DFT results

* TiWCo6Al4 (Pmmm): PET-OMat-S (machine-learned potential) cell volume per atom 12 A^3/atom
* Bi₄MgO₈ (P1̄): r2SCAN lattice parameter a 6.262 Å, b-axis length 6.269 Å, unit-cell parameter c 6.453 Å
* (110)-oriented Pd₅Fe₃ surface (P4/mmm), 9.6 Å thick film: PBEsol work function Φ 4.8 eV
* (100)-oriented SrB₂C₂ surface (I4/mcm), 10.8 Å thick film: PBEsol E_surf 2.1 J m⁻²
* CuRuW₂Nb₄ (R3̄m), neutral V_W defect, 32-atom simulation cell: HSE06 N(E) within ~0.4 eV of EF 0.458 states/eV per atom
* CaAu2Si2, (100) film, about 11 Å thick: PBEsol N(E) within ~0.2 eV of EF 0.418 states/eV per atom
* U2PN2 (P-3m1), (11-20) surface, 3.7 Å film: LDA+SOC (remark: doubtful: the cells may be in different spin or electronic states, so their differences needn't come from the stated change) N(E) within ~0.2 eV of EF 2.223 states/eV per atom, max. atomic spin moment ms 0.949 Bohr magnetons, largest orbital moment magnitude on any atom 1.694 Bohr magnetons
* Ni₅Fe₃ (R3m): EAM (force field) compression modulus 197 GPa
* Al7As6Sb (R3m), neutral As vacancy (site 5 of 6), 42-atom cell: PBE0-1/3 calculated E_gap (HOMO-LUMO) 0.000 eV, total magnetization of the cell 1 Bohr magnetons, max. atomic spin moment ms 0.110 Bohr magnetons
* ZnAgAsO₄ (I4̄): HISS+SOC calculated energy band gap 3.7 eV
* (101̄0)-oriented Al₃MnZr₃Si₂ surface (P6̄2m), 22.7 Å thick film: r2SCAN E_surf 1.7 J m⁻²
* Sb2S2Se (C2/m), P substituting for S (3-fold site), 1 in 12: SevenNet-l3i5 (machine-learned potential) (remark: doubtful: it includes the strain energy of another functional's geometry) energy of substitution 1.0 eV
* HfSSe (Cm): HSE06+D3 calculated energy band gap 1.4 eV
* orthorhombic lanthanum titanium trioxide (Pnma): r2SCAN lattice parameter a 5.600 Å, b-axis length 7.888 Å, unit-cell parameter c 5.562 Å [lab value: a = 5.633, b = 5.617, c = 7.915 Å (orthorhombic perovskite, 300 K, Pbnm setting, x-ray diffraction, on the paper's own axes)]
* (101̄0)-oriented Ti₃AsSe₃ surface (P6₃/m), 8.5 Å thick film: PBEsol calculated energy band gap 0.0 eV
* dimolybdenum carbide (P3̄1m), B_C defect (site 1 of 2), 1 of 9 replaced: HSE06 energy of substitution 0.1 eV
* Ba2Sb2AsP3 (P1): HSE06 (remark: doubtful: it includes the strain energy of another functional's geometry) E_form -0.7 eV/atom
* ordered WS₁.₇₅Te₀.₂₅ (Pm), Se_S defect (site 7 of 7), 1 of 28 replaced: LDA calculated widest gap in the density of states around EF 0.816 eV, calculated E_gap (HOMO-LUMO) 0.816 eV
* La3LuW6O24 (P1): LDA (remark: doubtful: it includes the strain energy of another functional's geometry) E_form -3.0 eV/atom
* SnV₅ (Cmmm): LDA (remark: doubtful: it includes the strain energy of another functional's geometry) E_form 0.0 eV/atom
* AgYMg₂ (Cmcm), Ti_Y defect, 1 of 8 replaced: HSE06 (remark: doubtful) total magnetization of the cell 2.076 Bohr magnetons
* Y₅Si₃ (Fmmm), Ga_Si defect (10-fold site), 1 of 12 replaced: HISS N(E) within ~0.4 eV of EF 0.673 states/eV per atom
* NbTa₃Ti₄C₈ (P1̄), neutral Nb_Ta defect (site 1 of 2), 32-atom simulation cell: PBEsol N(E) within ~0.4 eV of EF 0.301 states/eV per atom
* Sn₄PtRh₃Ca₂ (P4̄m2), neutral V_Rh defect (5-fold site), relative to the pure elements, supercell of 30 atoms: HSE06 (remark: doubtful: it includes the strain energy of another functional's geometry) defect formation enthalpy ΔHf 1.4 eV
* (100)-oriented Cu₃NiPt₂ surface (C2/m), 3.9 Å thick film: r2SCAN work function Φ 5.0 eV
* CZTS (I4̄), Bi_Zn defect, 1 of 4 replaced: HSE06 (remark: doubtful: it includes the strain energy of another functional's geometry) energy of substitution 3.6 eV
* Hg₄BeMgS₆ (Cm): PET-OMat-S (machine-learned potential) E_form -0.5 eV/atom
* NbZrCAs (P3̄m1), neutral As_C defect (next to 6 Nb), relative to the pure elements, supercell of 32 atoms: r2SCAN defect formation enthalpy ΔHf 1.6 eV
* CuIr₂Zr₂Hf (C2/m): r2SCAN calculated energy band gap 0.0 eV
* BaMnPF (P4/nmm), (100) surface, 7.9 Å film: r2SCAN+rVV10 work function Φ 2.9 eV
* Fe3Al (Fm-3m), Pt substituting for Fe (next to 4 Al and 4 Fe), 4.17% Pt: PBEsol+DMFT largest screened d-shell local moment in the paramagnetic phase 2.359 Bohr magnetons, largest unscreened (instantaneous) d-shell local moment 2.638 Bohr magnetons
* (100)-oriented CoYSi surface (P4/nmm), 5.9 Å thick film: PET-OMat-S (machine-learned potential) E_surf 1.4 J m⁻²